{"compound": "PdGeS3", "system": "sheet", "method": "DFT-LDA", "remark": "doubtful: this method may have relaxed the cell to another structure than the given one", "conduction band minimum below the vacuum level [eV]": 4.81}
{"compound": "La2PtPdAs2", "space_group": "P-6m2", "method": "HSE06 hybrid DFT", "calculated band gap E_g [eV]": 0.00}
{"compound": "FeNi6Ag intermetallic", "space_group": "P4/mmm, #123", "method": "r2SCAN meta-GGA", "density of states within about 0.4 eV of the Fermi energy [states/eV per atom]": 0.784, "spin polarization ratio near the Fermi energy [%]": -63.81, "largest local magnetic moment (spin contribution) [μ_B]": 3.075}
{"compound": "Ba2Ta2O7 (barium tantalum oxide)", "space_group": "C2/m, #12", "system": "(110) surface, 18.6 Å film", "method": "DFT-LDA", "E_vac − E_VBM [eV]": 6.37}
{"compound": "NaMgSb (sodium magnesium antimonide)", "space_group": "P4/nmm, #129", "method": "PBEsol+D3(BJ)", "remark": "doubtful: it includes the strain energy of another functional's geometry", "formation energy [eV per atom]": -0.50}
{"compound": "CaCr2HfO6 (calcium chromium hafnium oxide)", "space_group": "R3, #146", "system": "neutral v_Cr center (site 2 of 2), 40-atom cell", "method": "HSE06 hybrid DFT", "remark": "doubtful", "calculated maximum gap around the Fermi energy [eV]": 2.651}
{"compound": "MgMo2Si2 (magnesium molybdenum silicide)", "space_group": "P4/mbm, #127", "system": "(100) surface, 13.2 Å film", "method": "HSE06 hybrid DFT", "calculated band gap E_g [eV]": 0.00}
{"compound": "Ti4Pt3NiGe4", "space_group": "P-4m2", "system": "B substituting for Ge (4-fold site), 12.5% B", "method": "r2SCAN meta-GGA", "cell parameter a [Å]": 4.106, "c [Å]": 11.78, "⟨d_NN⟩ (dopant site, 4-fold coordination) [Å]": 2.462, "volumetric strain based on volume per atom [%]": -1.942}
{"compound": "Ga2AlAsSb2", "space_group": "Pm, #6", "system": "neutral v_Al center (next to 1 As and 3 Sb), 24-atom cell, from the pure elements", "method": "HSE06 hybrid DFT", "remark": "doubtful: it includes the strain energy of another functional's geometry", "E_form [eV]": 3.10}
{"compound": "calcium stannate (CaSnO3)", "space_group": "R-3, #148", "method": "r²SCAN50", "calculated maximum gap around the Fermi energy [eV]": 8.127, "calculated HOMO-LUMO gap [eV]": 8.127, "expt.": "band gap = 4.4 eV (powder, optical absorption)"}
{"compound": "Ca5Sn2Sb (calcium tin antimonide)", "space_group": "I4/mcm, #140", "system": "neutral O_i center, 32-atom cell, from the pure elements", "method": "DFT (PBEsol)", "E_form [eV]": -5.62}
{"compound": "CaMgAuIn intermetallic", "space_group": "C2/m, #12", "system": "(110) surface, 4.1 Å film", "method": "r²SCAN+SOC", "remark": "doubtful", "density of states within about 0.2 eV of the Fermi energy [states/eV per atom]": 0.699}
{"compound": "BiSbSeTe2", "space_group": "Cm, #8", "system": "sheet, 1 layer", "method": "PET-OMat-S+D3(BJ) (machine-learned potential)", "formation energy [eV per atom]": -0.14}
{"compound": "BeAg2SnTe4 (beryllium silver tin telluride)", "space_group": "I-42m, #121", "method": "PET-MAD-S 1.6 (machine-learned potential)", "incompressibility [GPa]": 44}
{"compound": "SrMg2Ag4 intermetallic", "space_group": "I4/mmm, #139", "method": "MS-B86bl", "cell volume per atom [Å³ per atom]": 21.6}
{"compound": "CaCu2Zn9 intermetallic", "space_group": "P6/mmm, #191", "system": "neutral v_Zn center (8-fold site), 36-atom cell", "method": "r2SCAN meta-GGA", "density of states within about 0.4 eV of the Fermi energy [states/eV per atom]": 0.267}
{"compound": "HfTaPd6 intermetallic", "space_group": "P63/mmc, #194", "system": "neutral Pd_Hf center, 32-atom cell", "method": "r2SCAN meta-GGA", "average outward displacement of the defect's nearest neighbors [Å]": 0.005, "maximum host-atom displacement Δr_max [Å]": 0.104}
{"compound": "Mg2NiGa8", "space_group": "Cmmm", "system": "Cd substituting for Ga (site 2 of 3), 1 in 24", "method": "PET-OMAD-S (machine-learned potential)", "substitution energy [eV]": 0.14}
{"compound": "La6Sn3O2 (lanthanum tin oxide)", "space_group": "I4/mmm, #139", "system": "(101) surface, 9.5 Å film", "method": "BEEF-vdW", "density of states within about 0.2 eV of the Fermi energy [states/eV per atom]": 0.956}
{"compound": "Ca2AgSi3 (calcium silver silicide)", "space_group": "Fmmm, #69", "system": "Pt_Ag center, 1 in 4", "method": "DFT-LDA", "remark": "doubtful: it includes the strain energy of another functional's geometry", "substitution energy [eV]": -1.79}
{"compound": "Sc4Sb4SeS3", "space_group": "I4mm, #107", "method": "DFT (PBEsol)", "remark": "doubtful: the cell and its end members may not have kept one structure", "enthalpy of mixing ΔH_mix from the P4/nmm end members ScSbS and ScSbSe [meV atom⁻¹]": 5.828}
{"compound": "Ir3Rh3Pt intermetallic", "space_group": "R-3, #148", "system": "(0001) surface, 8.8 Å film", "method": "r2SCAN meta-GGA", "density of states within about 0.2 eV of the Fermi energy [states/eV per atom]": 1.217}
{"compound": "Zr3TiS8 (zirconium titanium sulfide)", "system": "neutral v_Zr center in a sheet, 36-atom cell", "method": "HSE06 hybrid DFT", "E_vac − E_VBM [eV]": 7.04}
{"compound": "Hg3Zn3S4Te2", "space_group": "Cm, #8", "method": "Stillinger-Weber (force field)", "elastic Debye temperature θ_D [K]": 232.0}